Task: estimate the the Boltzmann equation for a metal (r2SCAN, scaled by Ziman's formula, with PBEsol's spin-orbit correction) result for GaHf3N2 (space group P63/mmc).
Answer: ρph(77 K) from Ziman's formula (r2SCAN, with any SOC correction) 8.55 μΩ cm

Experiment gives Bi2O3 (P31c) a bulk modulus of 32.8 GPa (equation of state from high-pressure diffraction).
Q: What does r²SCAN give for HP-Bi2O3 (space group P31c)?
A: The B0 is 42 GPa.

Task: estimate the r²SCAN result for GdMgSn (space group I4/mmm).
Answer: maximum local magnetic moment 7.21 μB, magnetization 0.00 T, Fermi-level spin polarization magnitude 0.00 % and FM stabilisation energy against the most favourable competing order -25 meV per magnetic atom

Q: What does r2SCAN+rVV10 give for GaAl2N3 (space group Cm)?
A: The maximum M2 (longitudinal acoustic mode) is 0.91 10⁻¹⁵ s³/kg, the Brillouin figure (n⁷p²/ρv)_max is 34.7 10⁻⁹ m² s/kg, the pressure derivative of the average refractive index (dn/dP) is -2.46 10⁻³ per GPa and the maximum stress-optic constant C is 2.52 per TPa.

Q: What does r²SCAN give for Mn3Fe (space group Immm)?
A: The shear modulus μ is 77 GPa and the Young modulus is 180 GPa.

Q: What does r²SCAN give for the (331) surface of BaLaRh4 (space group F-43m)?
A: The specific surface energy is 1.3 J m⁻².

Q: What does r²SCAN give for the (211) surface of Hf2TcIr (space group Fm-3m)?
A: The vacuum work function is 3.6 eV.

Task: estimate the r²SCAN result for HfNbB2 (space group Amm2).
Answer: density 10.03 g/cm^3, energy above the convex hull of competing phases 8 meV atom⁻¹, crystal binding energy relative to isolated atoms 7.12 eV atom⁻¹ and total density of states (TDOS) at EF 0.33 per eV per atom

Task: estimate the HSE06 result for InSbSe4 (space group P2/m).
Answer: theoretical smallest direct band-gap energy Eg,dir 0.71 eV

Task: estimate the r²SCAN result for the (10-12) surface of Hf2TlC (space group P6_3/mmc).
Answer: vacuum work function 3.5 eV

Task: estimate the an optimally tuned hybrid (PBE-based) result for Ti2SnO6 (space group P4_2/mnm).
Answer: optimally tuned short-range exact-exchange fraction 22.1 % and Wannier spread Ω of the orbital used for tuning 1.09 Å²

Task: estimate the Boltzmann equation in r2SCAN+U result for Ti2VO4 (space group C2/m) (temperature: 300, grain: 50).
Answer: mean phonon Γ/ω at 300 K (r2SCAN+U BTE) 0.93 % and wave-like tunneling fraction of the lattice thermal conductivity at 300 K from the Boltzmann transport equation with r2SCAN+U 1.23 %

Q: What does r²SCAN give for TaGe (space group Pnma)?
A: The B0 is 182 GPa.

Q: What does r²SCAN give for ordered Sc0.5In0.5N (space group Pmc2_1)?
A: The atomic volume is 15 Å³ per atom.

Q: What does r²SCAN give for ZrCoSi (space group Pnma)?
A: The atomic volume is 15 Å³ per atom.

Q: What does HSEsol give for Cu2CdGeTe2S2 (space group C2)?
A: The theoretical band gap Eg is 1.1 eV.

Task: estimate the r²SCAN result for Dy2O2Te (space group I4/mmm).
Answer: density 8.46 g/cm^3 and energy above the convex hull of competing phases 8 meV atom⁻¹

Task: estimate the r²SCAN result for YZr (space group Pbcm).
Answer: B0 54 GPa

Q: What does HSE06 give for wurtzite GaN (space group P63mc)?
A: The lattice thermal conductivity along the most conductive direction at 300 K from the Boltzmann transport equation with HSE06 is 236.68 W/(m K).

Q: What does r²SCAN give for La3Re2O10 (space group C2/m)?
A: The enthalpy of formation is -2.9 eV atom⁻¹.

Q: What does r2SCAN+rVV10 give for ordered Mg0.75Cd0.25O (space group Pmn2_1)?
A: The shear modulus μ is 40 GPa and the Young modulus is 109 GPa.

Q: What does r²SCAN give for BaSi7P10 (space group P1)?
A: The enthalpy of formation is -0.4 eV atom⁻¹.

Task: estimate the r²SCAN result for the (01-11) surface of Sr2SF2 (space group P-3m1).
Answer: specific surface energy 0.4 J m⁻²

Q: What does GGA-PBEsol give for LaRh3B2 (space group P6/mmm)?
A: The electron-phonon resistivity at 300 K is 28 μΩ cm.

Task: estimate the r2SCAN+U result for MgNi2O4 (space group I41/amd).
Answer: atomic volume 10 Å³ per atom

In the lab, BaSe3 (P-421m) shows a thermal conductivity of 1.07 W/(m K) (polycrystal, 295 K, total thermal conductivity of a semiconductor).
Task: estimate the Boltzmann equation in PBEsol result for BaSe3 (space group P-42_1m) (temperature: 300, grain: 20).
Answer: average lattice thermal conductivity at 300 K from the Boltzmann transport equation (PBEsol) 1.12 W/(m K), lattice thermal conductivity along the least conductive direction at 300 K (BTE, PBEsol) 1.12 W/(m K), ratio of κph in the most conductive direction to that in the least conductive (300 K, Boltzmann equation, PBEsol) 1.00, average fractional linewidth Γ/ω at T = 300 K from the phonon BTE with PBEsol force constants 3.26 %, κC/(κP + κC) at T = 300 K (PBEsol phonon BTE) 8.83 % and average lattice thermal conductivity for a grain size of 20 nm at 300 K (BTE, PBEsol) 0.67 W/(m K)

Q: What does r2SCAN+rVV10 give for SrCuSF (space group P4/nmm)?
A: The enthalpy of formation is -2.3 eV atom⁻¹.

Q: What does r²SCAN give for LiPd6Te (space group I4/mmm)?
A: The density is 10.48 g/cm^3, the energy above the convex hull of competing phases is 14 meV atom⁻¹, the crystal binding energy relative to isolated atoms is 3.86 eV atom⁻¹ and the total density of states (TDOS) at EF is 0.53 per eV per atom.

Q: What does HSE06 give for Na2AgP (space group Cmcm)?
A: The theoretical band gap Eg is 1.3 eV.

Q: What does r²SCAN give for the (10-13) surface of Hf3MoZn2 (space group P-3m1)?
A: The vacuum work function is 3.7 eV.

Q: What does Boltzmann equation in the hybrid HSE06 give for zinc-blende Ge0.5Si0.5?
A: The ratio of coherences' conductivity κC to total lattice thermal conductivity at 300 K (Boltzmann equation, HSE06) is 0.23 %, the max-to-min anisotropy ratio of the phonon thermal conductivity at 300 K from HSE06 BTE calculations is 1.00, the lowest directional lattice thermal conductivity at 300 K from the Boltzmann transport equation with HSE06 is 136.17 W/(m K), the average phonon linewidth-to-frequency ratio at 300 K from the Boltzmann transport equation with HSE06 is 0.15 % and the average lattice thermal conductivity at 300 K (HSE06) is 136.17 W/(m K).

Q: What does r²SCAN give for RbGd2CuS4 (space group Cmcm)?
A: The shear modulus μ is 33 GPa and the Young modulus is 82 GPa.